polar orthorhombic HfO₂ [Pca2₁, No. 29] by SevenNet-0 (machine-learned potential) => V/N 11.2 Å³ per atom; vs lab value: HfO2 (P21/c): volume = 11.53 Å³/atom (diffraction)
ordered MoSe₀.₂₅S₀.₇₅Te, Ta-for-Mo substitution (next to 2 S, 1 Se and 3 Te) in a sheet, 1 of 16 replaced by PBEsol => lattice parameter a 6.691 Å, vertical height h between the lowest and highest atoms 3.562 Å, ⟨dNN⟩ (dopant site, 6-fold coordination) 2.615 Å, change in the in-plane area per atom 0.959 %
C2 Ge1 Pb3 [P3m1, No. 156], (11-20) slab, thickness t = 8.0 Å by PBEsol (remark: doubtful: it includes the strain energy of another functional's geometry) => surface energy γ 0.60 J/m²
BeGeAs2 [R3m] by LDA => DOS near EF (about ±0.4 eV) 0.074 states/eV per atom
Ge4 Hf1 Ni4 Pd2 V1 [I4mm, No. 107] by PBEsol => V/N 13.7 Å³ per atom
AuSb2 [Pa-3] by RPBE => DOS near EF (about ±0.4 eV) 0.421 states/eV per atom
HfSnS4 [P-3m1], As substituting for S (next to 3 Hf), 1 in 16 by PBE+D3(BJ) (remark: doubtful) => net magnetic moment of the simulation cell (spin only) 0.444 Bohr magnetons, max. atomic spin moment ms 0.074 Bohr magnetons
SnSO4 [Pnma], sheet, 1 layer by HSE06@PBE => calculated VBM–CBM gap 5.61 eV
4H-PbI₂ [P6₃mc, No. 186] by r²SCAN+rVV10 => calculated largest gap near EF 2.550 eV, calculated HOMO-LUMO gap 2.550 eV; vs lab value: PbI2 (P63mc): band gap = 2.46 eV (nanostructure, 6 nm, band-edge photoluminescence peak wavelength)
rock-salt NiO, (0 0 1) slab, thickness t = 6.3 Å by PBE (remark: not the ground state; doubtful) => surface energy γ 0.63 J/m²
tantalum vanadium oxide TaVO₅ [P2₁/m, No. 11], (0 1 0) slab, thickness t = 9.3 Å by HSEsol => calculated min. direct gap 2.697 eV
LaCo₃Ni₂ intermetallic [Cmmm, No. 65] by LDA (remark: doubtful: it includes the strain energy of another functional's geometry) => energy of mixing ΔE_mix (reference states: LaNi₅ and LaCo₅, both in space group P6/mmm) 21.83 meV/atom
sodium niobium sulfide NaNbS₂ [P6₃/mmc, No. 194], Li-for-Na substitution, 1 of 8 replaced by PBE => substitution energy -0.18 eV
ordered Ba₀.₅Ca₀.₅SnO₃ [I-42m, No. 121] by PBEsol (remark: doubtful) => V/N 13.3 Å³ per atom
iron scandium indium sulfide FeScInS₄ [Imma, No. 74] by PBE => enthalpy of formation -0.93 eV/atom
In4GaSb5 [R3m], (11-20) surface, 4.6 Å film by PBE+D3(BJ) => EA 3.78 eV
ilmenite MgTiO₃ by PET-OMAD-S (machine-learned potential) => V/N 10.2 Å³ per atom; vs lab value: volume = 10.26 Å³/atom (diffraction)
InHF2 [P4/mmm], O substituting for F, 25% O by HSE06 (remark: doubtful) => calculated largest gap near EF 1.954 eV
rock-salt HfN [Fm-3m], neutral Hf vacancy, 32-atom cell, Hf-rich by MACE-MPA-0 (machine-learned potential) => E_form 1.91 eV
c-BAs, (1 1 0) slab, thickness t = 10.1 Å by PET-MAD-S 1.6 (machine-learned potential) => surface energy γ 1.61 J/m²
Li2 O6 Te1 Zr1 [R3, No. 146], Ni-for-Li substitution (site 2 of 2), 1 of 8 replaced by PBE (remark: doubtful: the moment doesn't fit the electron count, so bands are partly filled on this k-mesh) => net magnetic moment of the simulation cell (spin only) 2.107 Bohr magnetons, max. atomic spin moment ms 1.531 Bohr magnetons
ordered Zr₀.₅Ti₀.₅GeSi [C2, No. 5], (1 0 0) slab, thickness t = 8.7 Å by PBEsol => surface energy γ 1.67 J/m²
rock-salt KCl by PBEsol => V/N 30.4 Å³ per atom; vs lab value: volume = 31.08 Å³/atom (298 K, diffraction)
InN [F-43m], Pb substituting for In, 1 in 16 by PBE => calculated largest gap near EF 0.277 eV, calculated HOMO-LUMO gap 0.000 eV; vs lab value: undoped InN (zincblende, F-43m): band gap = 0.61 eV (direct)